formula  space group  system  functional  result  lab value
Na3LiPtO4  Cm  -  r2SCAN meta-GGA  E_f -1.32 eV per atom  -
MgZn2O3(11-20)  P-3m1  7.5 Å film  HSE06 hybrid DFT  calculated lowest direct bandgap 2.104 eV  MgZn2O3 (alloy, P63mc): band gap 3.99 eV (film, optical transmission)
CuHg2GaTe4  I-4  neutral Te vacancy, 32-atom cell, from the pure elements  SevenNet-l3i5 (machine-learned potential)  E_f 1.62 eV  -
VIr2Zn  P4/mmm  -  HSE06 hybrid DFT  D(E) averaged from about 0.2 eV below to about 0.2 eV above EF 0.531 states/eV per atom; ⟨vF⟩ 5.947 10⁵ m/s  -